Computed values

Within MS-B86bl, rhombohedral Hf₂GaC (R-3m, no. 166) (+0.75% strain applied along the [11-20] axis) is found to have a density of electronic states g(E) within roughly 0.2 eV on either side of the Fermi level of 0.274 states/eV per atom and a Fermi velocity averaged over the Fermi surface of 6.558 10⁵ m/s.
Within LAK, orthorhombic TaTiN₂ (Pmn2₁, no. 31) (lattice parameters set to TaWN₂ values) is found to have a density of electronic states g(E) within roughly 0.2 eV on either side of the Fermi level of 0.547 states/eV per atom.
Within HSE, orthorhombic V₂CuS₄ (Imm2, no. 44) (pressure: 5 GPa) is found to have a density of electronic states g(E) within roughly 0.2 eV on either side of the Fermi level of 0.429 states/eV per atom.
Within r2SCAN+D3(BJ)-ATM, BaMg2AgGa (I4mm) (on the lattice of BaMg2InGa) is found to have a density of electronic states g(E) within roughly 0.2 eV on either side of the Fermi level of 0.791 states/eV per atom.
orthorhombic NbNi₅ (Cmmm, no. 65) was studied in optB86b-vdW, where its density of electronic states g(E) within roughly 0.2 eV on either side of the Fermi level equals 0.846 states/eV per atom.
Within PBEsol+SOC, orthorhombic Pb₃Ge₅ (Amm2, no. 38) (lattice parameters set to Sn₃Ge₅ values) is found to have a density of electronic states g(E) within roughly 0.2 eV on either side of the Fermi level of 0.135 states/eV per atom.
Within optB88-vdW, CoPd (P4/mmm) is found to have a density of electronic states g(E) within roughly 0.2 eV on either side of the Fermi level of 1.272 states/eV per atom, a Fermi velocity averaged over the Fermi surface of 3.094 10⁵ m/s, a spin polarization P close to the Fermi level of -77.88 % and a largest local spin magnetic moment μ_spin of 1.873 Bohr magnetons. As measured, Co0.5Pd0.5 (alloy, Fm-3m) has an ordered moment of 1.97 μB (for Co, magnetic diffuse neutron scattering).
Within TM, orthorhombic ordered Sn₀.₅Ge₀.₅ (Pmma, no. 51) is found to have a density of electronic states g(E) within roughly 0.2 eV on either side of the Fermi level of 0.082 states/eV per atom.
cubic ZrRuNiIn (F-43m, no. 216) was studied in DFT-LDA, where its density of electronic states g(E) within roughly 0.2 eV on either side of the Fermi level equals 0.721 states/eV per atom and its Fermi velocity averaged over the Fermi surface equals 3.648 10⁵ m/s.
Within GGA-PBEsol, hexagonal Mn₂CSb (P6₃/mmc, no. 194) (lattice parameters set to Nb₂CSb values) is found to have a density of electronic states g(E) within roughly 0.2 eV on either side of the Fermi level of 0.459 states/eV per atom, a spin polarization P close to the Fermi level of -12.81 % and a largest local spin magnetic moment μ_spin of 2.420 Bohr magnetons.
tetragonal Pt₃Ni₂Cd (P4/mmm, no. 123) was studied in vdW-DF-C09, where its density of electronic states g(E) within roughly 0.2 eV on either side of the Fermi level equals 1.184 states/eV per atom, its spin polarization P close to the Fermi level equals -35.12 % and its largest local spin magnetic moment μ_spin equals 0.580 Bohr magnetons.
tetragonal TiW₂Sb (P4₂/mmc, no. 131) was studied in GGA-PBEsol, where its density of electronic states g(E) within roughly 0.2 eV on either side of the Fermi level equals 0.512 states/eV per atom, its arithmetic mean of the Voigt and Reuss shear moduli equals 108.8 GPa, its E_Hill equals 280.6 GPa, its c11 equals 442.5 GPa, its c12 equals 104.8 GPa and its c13 equals 132.9 GPa.
Within WC, hexagonal V₄GePN₂ (P-6m2, no. 187) is found to have a density of electronic states g(E) within roughly 0.2 eV on either side of the Fermi level of 0.688 states/eV per atom.
Within r²SCAN, tetragonal Sc₂Zr₂CoNiZn₂ (I4mm, no. 107) (pressure: 8 GPa) (remark: doubtful: the average over energy may be far from the value at the Fermi level itself, and can even change the other way) is found to have a density of electronic states g(E) within roughly 0.2 eV on either side of the Fermi level of 0.750 states/eV per atom.
Within r²SCAN, Ti3PtB4 (Pmmm) (on the lattice of V3PtB4) is found to have a density of electronic states g(E) within roughly 0.2 eV on either side of the Fermi level of 0.345 states/eV per atom.
tetragonal EuMoCoP₂ (I-4m2, no. 119) (lattice parameters set to EuFeCoP₂ values) was studied in LDA+U, where its density of electronic states g(E) within roughly 0.2 eV on either side of the Fermi level equals 0.920 states/eV per atom, its spin polarization P close to the Fermi level equals 6.69 % and its largest local spin magnetic moment μ_spin equals 6.689 Bohr magnetons.